{"formula": "TiSe₂", "case": "two-dimensional (2D) nanosheet, +2% in-plane biaxial strain", "xc": "GGA-PBEsol", "remark": "doubtful", "electronic density of states near the Fermi level (within about 0.2 eV) [states/eV per atom]": 0.267}
{"formula": "InAlPAs", "sg": "Pmm2", "xc": "GGA-PBE", "lowest zone-center optical phonon frequency (negative if imaginary) [1/cm]": 81.65}
{"formula": "3C-SiC", "case": "sheared by +4.5% between the [001] and [110] axes", "xc": "GGA-PBE", "strain energy per atom [meV atom⁻¹]": 15.96, "shear stress τ [GPa]": 10.81}
{"formula": "LaRe3Si2", "sg": "P6/mmm", "case": "+3% biaxial strain in the (0001) plane, other dimensions held", "xc": "rSCAN", "remark": "doubtful: the k-mesh, or the interpolation on it, may be too coarse", "electronic density of states near the Fermi level (within about 0.2 eV) [states/eV per atom]": 0.794}
{"formula": "Er", "sg": "P63/mmc", "experiment": "saturation moment per atom 9.1 μB (0 K)", "xc": "WC", "net magnetic moment μ [μ_B/atom]": 2.24}
{"formula": "YLuO3", "sg": "P21/m", "xc": "MACE-MPA-0+D3(BJ) (machine-learned potential)", "average volume per atom [Å³ per atom]": 13.0}
{"formula": "CuSnSi₂O₆", "sg": "C2/c", "xc": "r²SCAN", "conduction-band effective mass [m_0]": 3.60}
{"formula": "Mg₄H₇F", "sg": "Amm2", "case": "-1% [010] uniaxial strain", "xc": "HSE06@PBE", "calculated lowest direct band-gap energy E_dir [eV]": 5.934}
{"formula": "Si₂CO₆", "sg": "C2", "case": "-1.2% [010] uniaxial strain", "xc": "MACE-MPA-0 (machine-learned potential)", "strain energy per atom [meV atom⁻¹]": 0.678, "uniaxial stress σ (positive in tension) [GPa]": -1.683}
{"formula": "ZrHfGa₂P₄F₂", "sg": "Imm2", "case": "P = 8 GPa", "xc": "GGA-PBEsol", "average volume per atom [Å³ per atom]": 15.3}
{"formula": "BiCuOTe", "sg": "P4/nmm", "case": "(001) biaxial strain, ε = +1%", "experiment": "unstrained BiCuOTe (P4/nmm): band gap 0.4 eV (optical measurement)", "xc": "MS2", "calculated VBM–CBM gap [eV]": 0.00}
{"formula": "Zr₂HfSiO₈", "sg": "C222", "xc": "GGA-PBE", "formation enthalpy [eV/atom]": -3.14}
{"formula": "Co₂CuLiO₄", "sg": "C2/m", "xc": "RPBE", "remark": "doubtful", "conduction-band effective mass [m_0]": 0.89}
{"formula": "SnMnAg₂S₄", "sg": "I-42m", "case": "(001) biaxial strain, ε = +1%", "xc": "GGA-PBEsol", "remark": "doubtful", "electronic density of states near the Fermi level (within about 0.2 eV) [states/eV per atom]": 0.091, "spin polarisation near the Fermi level [%]": 21.16}
{"formula": "AlSbO₄", "sg": "C222₁", "case": "P = 1.5 GPa", "xc": "GGA-PBE", "ΔH relative to P3121 [meV atom⁻¹]": 21.25}
{"formula": "MgZn5S4Te2", "sg": "P3m1", "xc": "HSE06@PBE", "calculated lowest direct band-gap energy E_dir [eV]": 1.002}